First-principles data

According to AM05, VHfSi₂ (vanadium hafnium silicide) (No. 47) (cell parameters taken from VTiSi₂) has a computed band gap of 0.00 eV.
At the DFT (r2SCAN) level, BaS2 (C2/c) shows a computed smallest direct gap of 1.879 eV.
According to DFT (PBEsol), Hf₃TiB₄ (hafnium titanium boride) (No. 65) (cell parameters taken from Hf₃TiC₄) has a computed band gap of 0.00 eV.
At the DFT (PBEsol) level, Si₅GeP₈ (No. 6) shows a mean distance from the P site to its 3 nearest neighbours of 2.270 Å.
According to DFT (LDA), SnS₂ (tin sulfide) (No. 122) (-3% equibiaxial strain in (100)) has a lattice constant c of 10.12 Å, a density of 4.174 g/cm³, a mean distance to the nearest neighbour of 2.389 Å, a shortest distance from S to its first shell of neighbours of 2.388 Å, a longest distance from S to its first shell of neighbours of 2.391 Å and a strain normal to the (100) plane of 3.262 %. When unstrained SnS2 (P-3m1) is measured, the density is 4.5 g/cm³ (288 to 298 K).
At the optB88-vdW level, Ga₂ScBN₄ (No. 156) shows a mean electron mass of 0.59 m_e.
According to HSE03, rocksalt PbTe (No. 225) has a computed smallest direct gap of 0.950 eV. When it is measured, the smallest direct gap is 0.32 eV (rocksalt, 300 K, direct).
According to DFT (PBE), Ti₅Al₂C₃ (titanium aluminum carbide) (No. 166) (+1% [0001] uniaxial strain) has a lattice constant a of 3.070 Å, a lattice constant c of 49.05 Å, a density of 4.097 g/cm³, a mean distance to the nearest neighbour of 2.267 Å, a shortest distance from C to its first shell of neighbours of 2.076 Å and a longest distance from C to its first shell of neighbours of 2.199 Å. In experiments on unstrained Ti5Al2C3 (R-3m), a = 3.064, c = 48.23 Å (powder, X-ray diffraction).
At the DFT (PBEsol) level, intermetallic Fe₃Pt₂Ni₃ (No. 47) shows a net moment of 1.38 μB/atom.
According to r2SCAN+rVV10, Pd₄V₂Si₃ (palladium vanadium silicide) (No. 38) has a density of states within about 0.2 eV of the Fermi level of 0.417 states/eV per atom.
According to DFT (PBEsol), BaPbHf₂O₆ (barium lead hafnium oxide) (No. 123) (+3.6% shear, axes [100] and [001]) (remark: doubtful) has a hole mass (harmonic mean over directions) of 1.486 m_e.
At the PW91 level, Au (Fm-3m) shows a density of states within about 0.2 eV of the Fermi level of 0.282 states/eV per atom, a mean Fermi velocity of 13.71 10⁵ m/s, a Drude plasma energy (mean over directions) of 8.897 eV and a resistivity times mean free path, ρλ (mean over directions) of 8.638 10⁻¹⁶ Ω m². In experiments on it, the plasma energy is 8.6 eV (Drude fit to optical data).
According to DFT (PBE), Ge3Sn3N8 (P-6) has a lattice constant a of 8.516 Å, a lattice constant c of 3.280 Å, a density of 5.531 g/cm³ and a mean distance to the nearest neighbour of 1.915 Å.
According to optB88-vdW, fluorite-type CoSi₂ has an elastic constant C44 of 78.56 GPa, a Poisson's ratio (Hill average) of 0.328, a longitudinal speed of sound in a polycrystal of 7.057 km/s, a transverse speed of sound in a polycrystal of 3.574 km/s and an elastic Debye temperature of 505.9 K. Experiment gives it a C44 of 84 GPa (single crystal, 298 K, ultrasonic) and a Debye temperature of 510 K.
According to DFT (PBEsol), NaMn₇O₇F (No. 156) (+1.6% [0001] uniaxial strain) (remark: not the ground state) has a net moment of 2.19 μB/atom.
At the PET-OMAD-S (machine-learned potential) level, Cd6MgSeTe6 (Cm) shows an energy of formation of -0.46 eV/atom.
According to rev-vdW-DF2, HfTiSe₃Te (No. 11) has an energy of formation of -1.09 eV/atom.
According to HSE06@PBE, a sheet of CdI2 (+3% biaxial strain in its plane) has an ionization energy of 7.05 eV.
According to DFT (LDA), LaScO₃ (lanthanum scandium oxide) (No. 167) (external pressure of 6 GPa) has a computed smallest direct gap of 3.974 eV. Measurements on LaScO3 (Pnma) at ambient pressure find a band gap of 6.0 eV (onset of optical conductivity).
According to DFT (PBEsol), intermetallic LiPdGa₂ (No. 225) has a density of states within about 0.2 eV of the Fermi level of 0.225 states/eV per atom and a mean Fermi velocity of 10.66 10⁵ m/s.
At the DFT (PBE) level, LiScS₂ (lithium scandium sulfide) (No. 166) (-1% equibiaxial strain in (0001)) (remark: without LO-TO splitting) shows a top optical phonon of 374 cm-1.
At the DFT (PBEsol) level, LiBr (lithium bromide) (No. 216) shows a volume of 24.9 Å³/atom. In the lab, LiBr (Fm-3m) shows a volume of 20.81 Å³/atom (diffraction).
According to DFT (PBE), intermetallic ZnAl (No. 166) (+2% equibiaxial strain in (0001)) has a lowest optical phonon at the zone centre (negative if imaginary) of 124.2 cm⁻¹.
At the DFT (PBE) level, intermetallic LaOs₄Bi₁₂ (No. 204) shows a density of states within about 0.4 eV of the Fermi level of 0.408 states/eV per atom.
At the PW91 level, intermetallic Rh₂Al₅ (No. 194) shows a density of states within about 0.4 eV of the Fermi level of 0.173 states/eV per atom.
According to DFT (PBEsol), ThAu (Cmcm) (+3% biaxial strain in the (001) plane) (remark: doubtful) has a mean Fermi velocity of 3.472 10⁵ m/s.
According to DFT (r2SCAN), Al has a volume of 15.9 Å³/atom. Experiment gives it a volume of 16.41 Å³/atom (diffraction).
At the SCAN level, rocksalt VN (No. 225) shows a volume of 8.6 Å³/atom. In the lab, it shows a volume of 8.79 Å³/atom (diffraction).
According to revTPSS, a sheet of CdSeMoO₆ has a computed band gap of 3.52 eV.
At the DFT (PBE) level, Al₂NP (No. 156) (-0.75% equibiaxial strain in (10-10)) shows an energy relative to the unstrained cell of 1.273 meV/atom and a mean in-plane stress, positive in tension of -1.792 GPa.
At the DFT (PBE) level, Fe5Pt3Ni2 (P4/mmm) shows a net moment of 1.64 μB/atom.
At the DFT (PBEsol) level, In₂PCl (No. 166) shows a computed band gap of 0.00 eV.